At the PBE+D3(BJ) level, WMoTe4 (P-6m2) (remark: without LO-TO splitting) shows a highest optical phonon frequency at Γ of 288 1/cm.
According to GGA-PBE, D022 ZrAl3 (I4/mmm) (remark: without LO-TO splitting) has a highest optical phonon frequency at Γ of 332 1/cm.
According to MACE-MPA-0 (machine-learned potential), rhombohedral CSiTaZr (R3m) (remark: without LO-TO splitting) has a highest optical phonon frequency at Γ of 438 1/cm.
At the Stillinger-Weber (force field) level, rhombohedral S$_{2}$Se$_{2}$TeZn$_{5}$ (R3m) (remark: without LO-TO splitting) shows a highest optical phonon frequency at Γ of 430 1/cm.
At the SevenNet-l3i5 (machine-learned potential) level, alpha-Ti (remark: without LO-TO splitting) shows a highest optical phonon frequency at Γ of 111 1/cm.
At the MS2 level, CsCl (Pm-3m) (-3% biaxial strain in the (110) plane) (remark: without LO-TO splitting) shows a highest optical phonon frequency at Γ of 121 1/cm. As measured, CsCl (Pm-3m) has a highest zone-centre phonon of 101 cm⁻¹ (film, far-infrared transmission).
At the GGA-PBEsol level, WO3 (P4/nmm) (-1.5% biaxial strain in the (001) plane) (remark: without LO-TO splitting) shows a highest optical phonon frequency at Γ of 1088 1/cm.
According to PET-MAD-S 1.6 (machine-learned potential), hcp Li (ε_[11$\bar{2}$0] = -1%, uniaxial) (remark: without LO-TO splitting) has a highest optical phonon frequency at Γ of 304 1/cm.
According to GGA-PBEsol, O3-type CrNaS$_{2}$ (R$\bar{3}$m) (remark: without LO-TO splitting) has a highest optical phonon frequency at Γ of 322 1/cm.
According to GGA-PBE, orthorhombic SiTi (Cmmm) (remark: without LO-TO splitting) has a highest optical phonon frequency at Γ of 352 1/cm.
According to GGA-PBEsol, tetragonal ordered ZnS$_{0.5}$Te$_{0.5}$ (P$\bar{4}$m2) (ε$_{biax}$ = -2.25% in the (110) plane) (remark: without LO-TO splitting) has a highest optical phonon frequency at Γ of 273 1/cm.
At the PET-OMAD-S (machine-learned potential) level, corderoite (Cl$_{2}$Hg$_{3}$S$_{2}$) (pressure: 1 GPa) (remark: without LO-TO splitting) shows a highest optical phonon frequency at Γ of 319 1/cm.
At the PET-OMat-S (machine-learned potential) level, tetragonal Ge$_{5}$Pb$_{4}$Zr (I$\bar{4}$) (remark: without LO-TO splitting) shows a highest optical phonon frequency at Γ of 219 1/cm.
According to PET-OMat-S (machine-learned potential), Heusler InMnNi$_{2}$ (remark: without LO-TO splitting) has a highest optical phonon frequency at Γ of 218 1/cm.
According to GGA-PBE, tetragonal GeSi$_{5}$ (I$\bar{4}$m2) (ε$_{biax}$ = -1.5% in the (001) plane) (remark: without LO-TO splitting) has a highest optical phonon frequency at Γ of 498 1/cm.
At the PBEsol+D3 level, B1 AlN (ε_[111] = -1%, uniaxial) (remark: without LO-TO splitting) shows a highest optical phonon frequency at Γ of 499 1/cm. Measurements on AlN (F-43m) find a highest zone-centre phonon of 646 cm⁻¹ (film, infrared spectroscopic ellipsometry).
At the SevenNet-l3i5 (machine-learned potential) level, AgCrTe2 (R3m) (+3% biaxial strain in the (0001) plane, other dimensions held) (remark: without LO-TO splitting) shows a highest optical phonon frequency at Γ of 183 1/cm.
At the GGA-PBEsol level, a 2D form of IPZr (biaxial in-plane strain ε = +2%) (remark: without LO-TO splitting) shows a highest optical phonon frequency at Γ of 305 1/cm.
According to GGA-PBE, orthorhombic Ba$_{2}$O$_{9}$SrZr$_{3}$ (Cmmm) (remark: without LO-TO splitting) has a highest optical phonon frequency at Γ of 750 1/cm.
According to GGA-PBEsol, orthorhombic ordered Mg$_{0.25}$Zn$_{0.75}$O (Amm2) (uniaxially strained by -3.6% along [010], zero transverse strain) (remark: without LO-TO splitting) has a highest optical phonon frequency at Γ of 578 1/cm.
According to PET-OMAD-S (machine-learned potential), orthorhombic O$_{4}$PTa (Cmmm) (ε_[010] = +2%, uniaxial) (remark: without LO-TO splitting) has a highest optical phonon frequency at Γ of 741 1/cm.
At the LDA level, cubic O$_{3}$SrTi (Pm$\bar{3}$m) (ε_[111] = -3%, uniaxial) (remark: without LO-TO splitting) shows a highest optical phonon frequency at Γ of 588 1/cm. In the lab, unstrained O3SrTi (cubic perovskite, Pm-3m) shows a highest zone-centre phonon of 546.1 cm⁻¹ (single crystal, 300 K, FTIR reflectivity).
At the GGA-PBEsol level, tetragonal ordered CsCl$_{0.5}$Br$_{0.5}$ (P4/mmm) (ε$_{biax}$ = +2.4% in the (001) plane) (remark: without LO-TO splitting) shows a highest optical phonon frequency at Γ of 116 1/cm.
According to MACE-MPA-0 (machine-learned potential), MnAuP (P-62m) (remark: without LO-TO splitting) has a highest optical phonon frequency at Γ of 239 1/cm.